Simulation summary

crystal	space group	case	functional	remark	result	lab value
Co4Pd	Cmcm, orthorhombic	-3% uniaxial strain along [100]	PBE	-	density of states within about 0.2 eV of the Fermi level 0.830 states/eV per atom; spin polarisation near the Fermi level -62.79 %; largest spin moment on one atom 1.869 μB; energy relative to the unstrained cell 6.865 meV/atom; uniaxial stress, positive in tension -6.708 GPa	-
α-quartz-type GaAsO4	-	-1.5% biaxial strain in the (11-20) plane	LDA	-	calculated band gap 2.90 eV	-
Ga3AlAs4	Amm2, orthorhombic	at 8 GPa	r2SCAN	-	hole mass (harmonic mean over directions) 0.190 m_e	-
Li2ZnAl	Fm-3m	-	PET-MAD-S 1.6 (machine-learned potential)	without LO-TO splitting	highest zone-center phonon frequency 412 cm⁻¹	-
NbMoSe4	-	sheet, -1.6% biaxial strain in its plane	PBEsol	-	work function 5.49 eV	-
PbZrO3	Amm2	+1.6% biaxial strain in the (010) plane	r2SCAN	-	volume 15.0 Å³ per atom	unstrained PbZrO3 (Amm2): volume 14.36 Å³/atom (diffraction)
Ga2TeSe	P-6m2, hexagonal	-2% uniaxial strain along [1-100]	PBE+D3(BJ)	-	lattice constant a 3.883 Å; lattice constant c 16.30 Å; density 5.333 g/cm³; mean distance to the nearest neighbour 2.502 Å; shortest distance from Te to its first shell of neighbours 2.625 Å; longest distance from Te to its first shell of neighbours 2.634 Å	-
Pb2SnTiO6	P4mm	-	MACE-MPA-0 (machine-learned potential)	-	volume 13.6 Å³ per atom	-